Simulation summary

Task: estimate the PET-OMat-S (machine-learned potential) result for wurtzite AlAs.
Answer: atomic volume 24 Å³/atom
In the lab, AlAs (F-43m) shows a volume of 22.67 Å³/atom (diffraction).

Q: What does HSE06@PBE give for hexagonal GeO2?
A: The theoretical largest energy gap near the Fermi level is 5.263 eV and the theoretical occupied-unoccupied gap is 5.263 eV.
In the lab, it shows a band gap of 6.6 eV (hexagonal, quartz type).

Q: What does PBEsol+D3(BJ) give for the (010) facet of Si2N2O in Cmc21 (5.5 Å thick film)?
A: The conduction band minimum below the vacuum level is 3.7 eV.

Q: What does DFT (PBEsol) give for the (11-20) facet of In2CS in R3m (3.8 Å thick film)?
A: The conduction band minimum below the vacuum level is 4.2 eV.